First-principles data

Compound  Symmetry  Case  Functional  Result  measured
Ge3O12Sc2Sr3 garnet (110)  -  -  r2SCAN meta-GGA  surface formation energy 1.42 J/m²  -
triclinic Ag5Au4Sn  P-1  -  r2SCAN meta-GGA  volume per atom 17.9 Å3/atom  -
orthorhombic Bi3InO6  Cmc21  -  r²SCANh, of the electrons alone, at long wavelengths  n_max − n_min 0.017; refractive index n 2.317  -
hexagonal AlCuSm  P-62m  -  r²SCAN, with independent particles  imaginary refractive index k of the film at 365 nm 2.67; thin-film refractive index (n) at λ = 365 nm 2.29  -
orthorhombic Cu5Pt7  Pmm2  -  r2SCAN meta-GGA  plasma frequency anisotropy ωp,mid/ωp,max along the principal axes 0.78; solar absorption efficiency of a flat surface 26 %; T_vis (daylight, 10 nm thick film) 24 %; plasmonic FOM (−Re ε/Im ε) at 633 nm 0.86; 633 nm reflectivity 72 %; polarization-dependent reflectance difference (633 nm) 5 points  -
monoclinic Cd2InNaS4  Cm  -  HSE06 hybrid DFT  volume per atom 26.1 Å3/atom  -
orthorhombic Al2CaO4  Cmcm  -  r2SCAN meta-GGA  volume per atom 9.5 Å3/atom  Al2CaO4 (P21/c): volume 12.76 Å³/atom (diffraction)
orthorhombic SeZr2 (010)  Pnnm  -  r2SCAN meta-GGA  work function Φ 3.55 eV  -
monoclinic CaGd2Te4  P2/m  -  r²SCAN+rVV10  bulk modulus 36 GPa  -
ZnCN2  I-42d  -  HSE06 hybrid DFT  BTE-calculated κ_latt in the direction of easiest heat flow at 300 K (DFT-HSE06) 8.44 W/mK  -
tetragonal ordered Mg0.5Cd0.5S (112)  P-4m2  -  r2SCAN meta-GGA  ionisation energy 6.51 eV  -
monoclinic ClO3SnTb  C2/m  -  the Hubbard-I limit (on PBEsol, with multiplets scaled to measurement)  valency of the f-element ion within the Hubbard-I approximation 3; Hubbard-I excitation energy for fⁿ → fⁿ⁺¹ + valence-band hole 6.6 eV  -
tetragonal Ca2MgO7Si2  P-421m  -  DD-RSH-CAM  calculated band gap 8.61 eV  optical gap 7.0 eV (roughly, between 10 K and room temperature, from the excitation spectra of Eu²⁺)
trigonal CV2 (01-13)  P-3m1  -  r2SCAN meta-GGA  surface formation energy 3.04 J/m²  -
monoclinic O14Sr5W3  Cc  gap: HSE06, wavelength: 532, thickness: 500  an independent-particle absorption spectrum (r²SCAN, shifted to HSE06's gap)  calculated absorption onset relative to the band gap 0.58 eV; refractive index n (λ = 532 nm) 2.10; birefringence at a wavelength of 532 nm 0.074  -
hexagonal In3Zr5  P63/mcm  -  r2SCAN meta-GGA  magnetic moment 0.00 Bohr magnetons per atom  -